With r2SCAN0, we obtain for ordered Cd₀.₇₅Zn₀.₂₅O in Cmmm, no. 65 a computed smallest valence-to-conduction band gap at the same k-point of 1.940 eV. As measured, Cd0.75Zn0.25O (alloy, Fm-3m) has an optical gap of 2.8 eV. Calculations on Mg6HgO7 in R-3m with WC yield a computed smallest valence-to-conduction band gap at the same k-point of 1.567 eV. Calculations on Be₂Mg₂Se₃S in Cm, no. 8 with DD-r2SCANH yield a computed smallest valence-to-conduction band gap at the same k-point of 4.498 eV. With DD-RSH-CAM, we obtain for Mg₆SO₃Se₂ in P1, no. 1 a computed smallest valence-to-conduction band gap at the same k-point of 3.716 eV. With DD-r2SCANH, we obtain for Cs₃KAu₂AsP in Pm, no. 6 (biaxially strained by +2% in the (001) plane) a computed smallest valence-to-conduction band gap at the same k-point of 1.905 eV. With SCAN+rVV10, we obtain for MgS₂O₆ in R3, no. 146 a computed smallest valence-to-conduction band gap at the same k-point of 6.310 eV. With PBEsol, we obtain for AgCd₂AlTe₄ in I4̄2m, no. 121 (biaxially strained by -1.5% in the (001) plane) a computed smallest valence-to-conduction band gap at the same k-point of 0.912 eV. Calculations on Ga₂S₂Te in Cc, no. 9 (+1.5% uniaxial deformation along [100]) with GW (G₀W₀@PBEsol) yield a computed smallest valence-to-conduction band gap at the same k-point of 2.780 eV.